DFT results

Formula & Space group & Case & Method & Remark & Result & lab value \\
\hline
rhombohedral Au₄SiP & R3̄m & - & DFT-HSE06 & - & formation energy per atom 0.18 eV/atom & - \\
tetragonal Sc₂MgCAs & P4/mmm & lattice fixed to that of MgSc₂CSb & DFT-PBEsol & - & N(E) within ~0.2 eV of E_F 0.427 states/eV per atom; isotropically averaged Drude plasma energy 3.319 eV; intraband plasma energy for polarisation parallel to the basal plane 3.150 eV; unscreened plasma frequency along c 3.634 eV; direction-averaged resistivity scaling figure of merit (ρ_0λ) 19.58 10⁻¹⁶ Ω m²; basal-plane ρλ 20.54 10⁻¹⁶ Ω m² & - \\
TiGe3C4 & P3m1 & - & GLLB-SC & - & calculated VBM–CBM gap 1.41 eV & - \\
hexagonal Nb₂SiC & P6₃/mmc & - & rVV10 & - & formation energy per atom -0.52 eV/atom & - \\
orthorhombic Al₃W₃Nb₂TaTi₃ & Imm2 & (001) biaxial strain, ε = +1% & DFT-HSE06 & - & strain energy per atom 2.321 meV per atom; average of the two in-plane principal stresses (tension taken as positive) 2.282 GPa & - \\
monoclinic hafnium molybdate & C2/c & (001) plane strained biaxially by +2%, remaining dimensions unchanged & B3PW91 & - & calculated minimum vertical band gap 4.689 eV & - \\
TiTe2 & P63/mmc & - & rVV10 & - & lowest optical phonon frequency at Γ (imaginary shown as negative) 24.51 1/cm & - \\
rhombohedral ScSb₃STe₅ & R3m & - & rVV10 & - & formation energy per atom -0.41 eV/atom & - \\
tetragonal Pt₂Hf & I4/mmm & - & RPA@r2SCAN & - & formation energy per atom -1.07 eV/atom & - \\
tetragonal silicon(IV) oxide & I4̄2d & under uniaxial strain of +1% in the [110] direction & DFT-r2SCAN & without LO-TO splitting & highest phonon wavenumber at q = 0 (without LO–TO splitting) 1134 1/cm & unstrained SiO2 (rutile (stishovite), P42/mnm): highest zone-centre phonon 967 cm⁻¹ (Raman scattering) \\
alpha-zinc diphosphide & P4₃2₁2 & +4.5% [001]/[100] shear strain & DFT-r2SCAN & - & calculated minimum vertical band gap 1.747 eV & unstrained ZnP2 (P43212): smallest direct gap 2.46 eV (at an unstated temperature) \\
cubic SnAuAg & F4̄3m & - & DFT-r2SCAN & - & intrinsic resistivity at 300 K 18.5 micro-ohm cm & - \\
tetragonal LiNaTeO₄ & I4̄ & under uniaxial strain of +1.6% in the [110] direction & DFT-r2SCAN & - & strain energy per atom 0.273 meV per atom; uniaxial tensile stress (negative in compression) 0.347 GPa & - \\
hexagonal Sc₄C₂SbTe & P6̄m2 & - & DFT-PBEsol & - & N(E) within ~0.2 eV of E_F 0.319 states/eV per atom; modulus of rigidity (Hill average) 65.64 GPa; Young's modulus (Voigt–Reuss–Hill average) 163.6 GPa; C11 192.5 GPa; C12 61.88 GPa; C13 66.53 GPa & - \\
LaScS2 & P4/mmm & - & HISS & - & C13 30.38 GPa; C33 223.8 GPa; C44 21.91 GPa; VRH Poisson's ratio 0.310; longitudinal acoustic velocity (polycrystalline average) 5.632 km/s; polycrystalline transverse sound velocity 2.955 km/s & - \\
cubic PtRuHfSc & F4̄3m & - & PBEsol+DMFT & - & long-time d-shell moment in the paramagnet (maximum over sites) 0.109 μB; max. d-shell μ_inst 1.466 μB; quasiparticle mass enhancement 1/Z 1.062 & - \\
tetragonal Ni₂CuPt & P4/mmm & - & DFT-HSE06 & - & net spin moment 0.50 μ_B/atom & - \\
La6LuScO2 & Fm-3m & - & DFT-r2SCAN & - & lowest optical phonon frequency at Γ (imaginary shown as negative) 42.79 1/cm & - \\
triclinic GaAl₃PAs₂Sb & P1 & - & SevenNet-0+D3(BJ) (machine-learned potential) & - & modulus of rigidity (Hill average) 27.77 GPa; Young's modulus (Voigt–Reuss–Hill average) 73.83 GPa; frequency of the highest optical mode at Γ in the computed cell 385.6 1/cm; mixing enthalpy with respect to I4̄ Ga₄PAs₂Sb and I4̄ Al₄PAs₂Sb -6.383 meV per atom; VRH Poisson's ratio 0.330; empirically estimated Vickers hardness 4.193 GPa & - \\
orthorhombic palladium diantimonide & Pnnm & under uniaxial strain of -2.4% in the [010] direction & SCAN & - & calculated VBM–CBM gap 0.00 eV & unstrained PdSb2 (Pa-3): band gap 0 eV (a metal, no gap) \\
tetragonal GaCdZr₄ & I422 & under uniaxial strain of -2% in the [110] direction & DFT-HSE06 & - & N(E) within ~0.2 eV of E_F 0.788 states/eV per atom; strain energy per atom 3.690 meV per atom; uniaxial tensile stress (negative in compression) -2.160 GPa & - \\
tetragonal CdMgNa₂As₂ & P4̄m2 & - & PBEsol+D3(BJ) & - & formation energy per atom -0.53 eV/atom & - \\
cubic PtTi₃ & Pm3̄n & - & EAM (force field) & - & average volume per atom 17.2 Å^3/atom & volume 15.91 Å³/atom (diffraction) \\
orthorhombic GaLiSeS & I2₁2₁2₁ & (001) biaxial strain, ε = -0.75% & DFT-PBEsol & - & average volume per atom 21.1 Å^3/atom & - \\